DFT results

Compound	Symmetry	System	Method	Computed Eg^dir [eV]	lab value
Ga4AlN5	I-4m2	on the lattice of In4AlN5	r2SCAN+D3(BJ)-ATM+SOC	0.902	Al0.2Ga0.8N (alloy, P63mc): band gap = 3.81 eV (film, photoluminescence peak)
barium monoxide	#216	-	WC	3.449	BaO (NaCl type, Fm-3m): smallest direct gap = 3.98 eV (single crystal, 2 K, direct gap at X point)
CdMgSTe	#25	-1.5% (100) biaxial strain	mBJ	1.986	-
In3AsS3	#8	uniaxially strained by +4.5% along [001], zero transverse strain	DFT-r2SCAN	0.519	-
GeZr3O8	#121	-	DFT-PBEsol	4.203	-
Ba2SrMg2P4	C2/m	-	M06-SX	0.980	-
InGa5Sb6	Pmm2	-	DFT-HSE06	0.589	-
YTaO4	Pnc2	on the lattice of ScTaO4	HISS	6.059	unstrained YTaO4 (C2/c): band gap = 5.0 eV (transmittance)
Rb2AuCuSe2	#12	-	B1WC	2.522	-
Cs2SnHgBr6	#148	-	HSEsol	1.687	-
SrIn2P2	#166	-	r2SCANh	1.016	-
Hf3Pt2SSe9	P3m1	+1% uniaxial strain along [1-100], other dimensions held	optB88-vdW	0.906	-
KZrAsO5	#15	-	vdW-DF3-opt1	3.013	-
AlB4N5	R3m	-1% biaxial strain in the (0001) plane	DFT-r2SCAN	4.510	-
KAg2PS4	#121	-	DFT-HSE06	3.060	-
InGa2AlP4	I-4	-	DFT-HSE06	2.379	-
Ag2HgCl2Br2	#5	+1.12% shear, axes [001] and [010]	DFT-HSE06	2.553	-
AgCs2GaF6	#164	-	ωB97X	10.04	-
ScInN2	#166	P = 9 GPa	mTASK	3.940	-
AlB2N3	#8	-	rev-vdW-DF2	3.284	-
Cd3ZnSe4	R3m	-	r2SCAN+D4	1.087	-
Ga7NAs6	#146	-	AK13	1.002	-
rock-salt strontia	#225	P = 16 GPa	AM05	3.083	SrO (NaCl structure, Fm-3m) at ambient pressure: smallest direct gap = 5.79 eV (2 K, at X)
Sr2Si3GeO10	#2	same cell size and shape as Ca2Si3GeO10	DD-r2SCANH	8.490	-